DFT results

ZrO2 [P42/nmc] by DFT (PBE) → lattice parameter along the a axis 3.621 Å, cell parameter along the c axis 5.283 Å, density 5.907 g/cm3, ⟨dNN⟩ 2.078 Å, smallest interatomic separation 2.078 Å [experiment: a = 3.596, c = 5.177 Å (diffraction), density = 5.86 g/cm³ (tetragonal)]
Ga2PAs [P3m1] by r2SCAN meta-GGA → lattice parameter along the a axis 3.930 Å, cell parameter along the c axis 19.26 Å
In3Ga2P4As [R3m] by DFT (PBEsol) → lattice parameter along the a axis 4.064 Å, cell parameter along the c axis 49.87 Å
tetragonal YPO4 by r2SCAN meta-GGA → lattice parameter along the a axis 6.904 Å, cell parameter along the c axis 6.026 Å [experiment: a = 6.885, c = 5.982 Å]
PtZn2 [Fm-3m], copper-for-platinum substitution (Cu_Pt), sublattice concentration 1/8 by DFT (PBE) → lattice parameter along the a axis 5.964 Å, average distance from the impurity site to the 8 nearest atoms 2.556 Å, ΔV_atom/V_atom -0.749 %
ZrTiSn2S8 [C2/m] by r2SCAN meta-GGA → lattice parameter along the a axis 12.50 Å, unit cell dimension b 7.333 Å, cell parameter along the c axis 7.185 Å
ordered Ga0.25Al0.75N [P3m1], at a (0001) biaxial strain of +3% by DFT (PBEsol) → lattice parameter along the a axis 3.224 Å, cell parameter along the c axis 9.903 Å
Al3NPAs [P3m1] by r2SCAN meta-GGA → lattice parameter along the a axis 3.661 Å, cell parameter along the c axis 9.079 Å, density 3.165 g/cm3, ⟨dNN⟩ 2.147 Å, smallest interatomic separation 1.885 Å